PBEsol predicts that monoclinic CaCdSn3O8 in Cm, monoclinic (remark: without LO-TO splitting) has a top zone-centre optical mode of 617 cm-1.
PET-OMat-S (machine-learned potential) gives tetragonal Fe5Ni in P4/mmm, tetragonal (-1.5% uniaxial strain parallel to [001]) (remark: not the ground state; without LO-TO splitting) a top zone-centre optical mode of 309 cm-1.
r2SCAN gives orthorhombic hafnium(IV) oxide in Pbcn, orthorhombic (remark: without LO-TO splitting) a top zone-centre optical mode of 787 cm-1. As measured, HfO2 (P21/c) has a highest zone-centre phonon of 773 cm⁻¹ (Raman scattering).
r2SCAN gives tetragonal Ba2Ca2P2O in I4/mmm, tetragonal (remark: without LO-TO splitting) a top zone-centre optical mode of 360 cm-1.